Computed values

PBE run on TaLi₇O₆ (space group R3) finished: calculated minimum direct band gap = 4.666 eV
r2SCAN run on HfGeO₄ (space group P4̄m2) finished: calculated band gap Eg = 1.38 eV
MACE-MPA-0 (machine-learned potential) run on VTi₂HfO₈ (space group P2) finished: lowest ω_opt(Γ) (< 0 if imaginary) = -118.4 cm-1
MACE-MPA-0 (machine-learned potential) run on AlB2-type TiB₂ finished: lowest ω_opt(Γ) (< 0 if imaginary) = 439.0 cm-1
PET-OMat-S (machine-learned potential) run on TaFeBa₂O₆ (space group P4/mmm) (remark: not the ground state; without LO-TO splitting) finished: top zone-centre optical mode = 690 cm-1
PBEsol+D3(BJ) run on ordered Mg₀.₇₅Zn₀.₂₅S (space group C2/m) finished: calculated minimum direct band gap = 1.921 eV
PBEsol run on TiRuBi₂O₆ (space group R3̄) (remark: doubtful: the gap is so narrow that the bands may be inverted) finished: me* = 0.26 m₀
HSE06 run on VTiO₄ (space group I4̄m2), uniaxially strained by +1.2% along [001] finished: maximum atom-resolved spin moment = 0.897 Bohr magnetons
rVV10 run on InSbSe3 (space group R3m), -1.5% biaxial strain in the (0001) plane finished: mean atomic volume = 27.0 Å3/atom
r2SCAN run on Co7Ni (space group Pmm2), +1.5% biaxial strain in the (001) plane finished: total magnetic moment per atom = 1.63 μ_B/atom
r2SCAN+rVV10 run on Cu (space group Fm3̄m) finished: mean atomic volume = 11.4 Å3/atom [observed: volume = 11.58 Å³/atom (diffraction)]
PBEsol run on ordered Mg₀.₅Zn₀.₅O (space group P3m1), at 16 GPa finished: ΔV/V = -13.81 %
PBE run on B2 AlIr, at 6 GPa finished: mean atomic volume = 13.4 Å3/atom
r2SCAN run on AlTaO4 (space group P-421m) finished: calculated minimum direct band gap = 4.100 eV
PBE run on Pt2GeSi (space group P21/m), +1% biaxial strain in the (010) plane finished: mean atomic volume = 16.3 Å3/atom
SevenNet-0+D3(BJ) (machine-learned potential) run on AlIn₂ScO₆ (space group Cm), (010) in-plane biaxial strain of +2% finished: mean atomic volume = 12.3 Å3/atom